| Compound | Symmetry | Case | Theory | Remark | Result | expt. |
|---|---|---|---|---|---|---|
| triclinic P2SSc6Te3 | P-1 | P-site N, 1/6 substitution | PET-OMAD-S (machine-learned potential) | - | substitution energy 0.38 eV | - |
| monoclinic MoS3SeW | Cm | sheet, number of layers: 2 | rVV10 | doubtful | ionization energy 5.79 eV | - |
| orthorhombic BaCuLaSe3 | Pnma | La-site Ca, 1/8 substitution | HSE06 | doubtful: it includes the strain energy of another functional's geometry | substitution energy 2.37 eV | - |
| HfPd4In3 | I4/mmm | (100) surface, 6.9 Å film | HSE06 | - | work function 4.39 eV | - |
| tetragonal Ag2Cu | P4/nmm | (101) surface, 8.2-Å-thick slab | HISS | doubtful: it includes the strain energy of another functional's geometry | surface energy 1.03 J/m2 | - |
| monoclinic Bi2CsRbS4 | C2 | (100) surface, 15.7-Å-thick slab | LDA | - | ionization energy 4.55 eV | - |
| cubic Pt12W | Im-3 | - | MACE-MPA-0 (machine-learned potential) | - | formation energy -0.11 eV/atom | - |
| tetragonal MoPt14V | P4/mmm | neutral Pt vacancy defect (site 1 of 5), 32-atom host supercell | HISS | doubtful | net spin moment of the cell 2.734 μB | - |
| Ta3Ag2 | I4/mmm | - | PBEsol | - | bulk modulus 181 GPa | - |
| orthorhombic Au5Cr3 | Cmmm | Cr-site Mo (next to 8 Au and 4 Cr), 1/12 substitution | MACE-MPA-0 (machine-learned potential) | not the ground state | substitution energy 0.51 eV | - |
| monoclinic S4Se3Zn7 | Cm | neutral Se vacancy defect (site 3 of 3), 28-atom host supercell | HSE06 | - | mean outward shift of the defect site's first shell of neighbours -0.253 Å; largest shift of a host atom 0.632 Å | - |
| trigonal MoNbTi | P3m1 | Mo-site Mn, 1/9 substitution | MACE-MPA-0 (machine-learned potential) | - | substitution energy 0.14 eV | - |
| Nb4VIr5 | P4/mmm | (110) surface, 4.0 Å film | rev-vdW-DF2 | - | work function 4.71 eV | - |
| tetragonal Al4NbRu5 | P4/mmm | - | SevenNet-l3i5 (machine-learned potential) | - | formation energy -0.64 eV/atom | - |
| tetragonal Ag4Br3I | I-42m | neutral Br vacancy defect (site 1 of 2), vs. pure elements, 32 atoms/cell | r2SCAN+D3(BJ) | doubtful: it includes the strain energy of another functional's geometry | formation energy 2.99 eV | - |
| hexagonal B4Fe | P6_3/mmc | - | r2SCAN | - | volume 7.2 Å³/atom | B4Fe (Pnnm): volume 7.28 Å³/atom (diffraction) |